| compound | symmetry | case | theory | remark | result | measured |
|---|---|---|---|---|---|---|
| cubic antiperovskite Ba₃SnO | - | - | DFT (PBEsol) | - | bulk elastic modulus 42 GPa | - |
| CaPt₂B₂C | I4/mmm | - | DFT (PBEsol) | - | room-temperature resistivity 15.0 μΩ cm | - |
| TaRuCo | P6₃/mmc | +3% uniaxial strain along [0001] | DFT-LDA | - | volume 13.4 Å^3/atom | - |
| hcp In | - | - | vdW-DF-C09 | - | volume 26.6 Å^3/atom | In (I4/mmm): volume = 25.49 Å³/atom (diffraction) |
| BeZn₅Te₆ | P3m1 | - | r2SCAN meta-GGA | - | theoretical direct gap Eg,dir 1.994 eV | - |
| TaWMo2P4 | Fmm2 | - | PET-OMat-S (machine-learned potential) | - | formation energy -0.66 eV/atom | - |
| CaAg2GeS4 | I222 | - | DFT (PBEsol) | doubtful: the gap is so narrow that the bands may be inverted | conduction-band effective mass 0.24 m_e | - |
| WS | I4₁md | on the lattice of NbS | WC | - | density of states within about 0.2 eV of the Fermi energy 0.803 states/eV per atom; average band velocity magnitude at EF 3.952 10⁵ m/s | - |